First-principles data

At the DFT-PBEsol level, TiAl3-type Ni3Ta ((001) in-plane biaxial strain of -3.6%) shows a volume of 11.5 Å³/atom. In the lab, unstrained Ni3Ta (I4/mmm) shows a volume of 12.26 Å³/atom (diffraction).
According to SevenNet-0 (machine-learned potential), CaBiO3 (R3) (at 15 GPa) has a volume of 13.3 Å³/atom.
According to DFT-PBEsol, AuNb2V (P4/mmm, No. 123) has a volume of 16.3 Å³/atom.
At the GFN1-xTB (tight binding) level, Ge7Pb (P-4m2, No. 115) shows a volume of 26.2 Å³/atom.
At the OFR2 level, AuBi2Ni (P-3m1, No. 164) shows a volume of 22.0 Å³/atom.
At the DFT-r2SCAN level, TaRh2Al (Fm-3m) shows a volume of 14.9 Å³/atom.
At the DFT-PBEsol level, In4P2AsSb (P3m1) (at 2 GPa) shows a volume of 27.3 Å³/atom.
At the DFT-r2SCAN level, Cd5STeSe3 (P1) shows a volume of 29.3 Å³/atom.